Computed values

HISS predicts that Fe7InN2 (Fm-3m) has a maximum site-projected spin moment of 3.071 Bohr magnetons.
r²SCAN predicts that Y2Mn3CoSi4 (P-4m2) (remark: doubtful; without LO-TO splitting) has an ω_max(Γ) of 397 cm-1.
PET-OMAD-S (machine-learned potential) gives RhPdAs (P-62m) a C44 of 62.33 GPa, a ν_H of 0.379, a longitudinal sound velocity v_l (polycrystalline) of 4.825 km s⁻¹, an aggregate shear-wave velocity V_S of 2.128 km s⁻¹ and a Debye temperature from elastic constants of 292.4 K.
SOGGA11-X gives Si5Ge6C (P3m1) (+1.5% uniaxial strain along [0001]) (remark: doubtful) a calculated energy band gap of 0.96 eV.
MACE-MPA-0 (machine-learned potential) predicts that TaWMo2Co12 (P-6m2) (+2% biaxial strain in the (0001) plane) has a volume of 12.0 Å^3/atom.
rev-vdW-DF2 gives C4Cl3CoO4Ge (R3) a volume of 19.4 Å^3/atom.
HSEsol gives Lu3NbO7 (Pnma) an aggregate shear-wave velocity V_S of 3.146 km s⁻¹ and a Debye temperature from elastic constants of 449.7 K.
HSE gives HfRhIn5 (P4/mmm) a ΔE_f of -0.32 eV atom⁻¹.
HSE predicts that beta-USi2 (P6/mmm) (+2% biaxial strain in the (10-10) plane) has a volume of 18.7 Å^3/atom. When unstrained USi2 (P6/mmm) is measured, the volume is 20.08 Å³/atom (diffraction).
GGA-PBEsol predicts that LiHfRhGe (F-43m) has a ν_H of 0.297, a longitudinal sound velocity v_l (polycrystalline) of 4.936 km s⁻¹, an aggregate shear-wave velocity V_S of 2.652 km s⁻¹ and a Debye temperature from elastic constants of 361.2 K.
HSE gives δ-K3AlF6 ((001) plane strained biaxially by -1%) a calculated energy band gap of 8.65 eV.
rev-vdW-DF2 gives Hf3Se4Te2 (C2/m) (at 1.5 GPa) a N(E) within ~0.2 eV of E_F of 0.176 states/eV per atom.
HSE predicts that Cs4RbKAs2 (P-6m2) (cell parameters taken from Cs4RbKSb2) has a calculated lowest direct bandgap of 0.423 eV.
r²SCAN gives Cu3AgHf2S4Se2 (P1) an electron effective mass m* of 1.09 mₑ.
r²SCAN gives CdSnSTe (P2/m) a calculated energy band gap of 0.00 eV.
DFT-LDA predicts that Ge2Sn2S3Te (Cm) (remark: doubtful: it includes the strain energy of another functional's geometry) has a ΔE_f of -0.45 eV atom⁻¹.
r²SCAN gives VGe2 (P6_222) ((11-20) plane strained biaxially by +2.4%) a c lattice constant of 6.721 Å, a crystallographic density D_x of 7.264 g/cm³, a mean nearest-neighbour distance of 2.627 Å, a shortest V–X distance (X in the first shell) of 2.635 Å, a distance from vanadium to the furthest atom in its first coordination sphere of 2.848 Å and an ε_⊥ (normal to the (11-20) plane) of -1.067 %. In experiments on VGe2 (C40 (CrSi2 type), P6222), a = 4.806, c = 6.634 Å (metastable, synthesized at high pressure, X-ray powder diffraction).
PET-OMat-S (machine-learned potential) predicts that MgWN2 (P6_3/mmc) has a C44 of 159.3 GPa, a ν_H of 0.202, a longitudinal sound velocity v_l (polycrystalline) of 7.202 km s⁻¹, an aggregate shear-wave velocity V_S of 4.401 km s⁻¹ and a Debye temperature from elastic constants of 674.2 K.
r²SCAN gives V6NiGa (Pm-3) a N(E) within ~0.2 eV of E_F of 1.123 states/eV per atom, a spin polarisation in the vicinity of the Fermi level of 34.34 % and a maximum site-projected spin moment of 0.361 Bohr magnetons.
SevenNet-l3i5 (machine-learned potential) gives Ga2Se3 (R-3) a ΔE_f of -0.36 eV atom⁻¹. As measured, Ga2Se3 (phase not stated) has a formation enthalpy of -405.85 kJ/mol (298 K).
AM05 predicts that Li4OBr2 (I4/mmm) has an electron effective mass m* of 0.41 mₑ.
PBEsol+SOC predicts that USiS (P4/nmm) ((001) plane strained biaxially by +1.6%) has a net magnetization of 0.44 μ_B/atom.
HSE predicts that KAsSe3 (Immm) has a calculated lowest direct bandgap of 1.144 eV.
HSEsol gives Ca2Ti2As2OCl2 (I4/mmm) a maximum site-projected spin moment of 0.769 Bohr magnetons.
GGA-PBEsol predicts that Fe2Co (P-3m1) ((0001) plane strained biaxially by -1.2%) has an ε_⊥ (normal to the (0001) plane) of 0.802 %.
r2SCAN-L predicts that ordered CoGa0.75Al0.25 (R-3m) (at 6 gigapascals) has a N(E) within ~0.2 eV of E_F of 0.594 states/eV per atom.
PET-MAD-S 1.6 (machine-learned potential) predicts that Pd4Ag5 (Immm) (+3% biaxial strain in the (100) plane, other dimensions held) has a ΔE vs. the undeformed cell of 20.42 meV/atom and an average in-plane normal stress (+ tensile, − compressive) of 6.234 GPa.
GAM predicts that Ir5Ni (P4/mmm) has a N(E) within ~0.2 eV of E_F of 1.188 states/eV per atom.
r2SCAN+rVV10 predicts that PtSnSe3 (C2/m) has a shortest Se–X distance (X in the first shell) of 2.459 Å and a distance from selenium to the furthest atom in its first coordination sphere of 2.585 Å.
AM05 gives W2InC (P6_3/mmc) a N(E) within ~0.2 eV of E_F of 0.625 states/eV per atom.
GGA-PBEsol predicts that ScPtAu2 (P4/mmm) has a frequency of the lowest Γ-point optical mode (negative values denote imaginary frequencies) of 82.77 cm-1.
HSE gives K4Li2AlGaP4 (I222) ((001) plane strained biaxially by -0.75%) a calculated lowest direct bandgap of 2.620 eV, a ΔE vs. the undeformed cell of 0.613 meV/atom and an average in-plane normal stress (+ tensile, − compressive) of -0.511 GPa.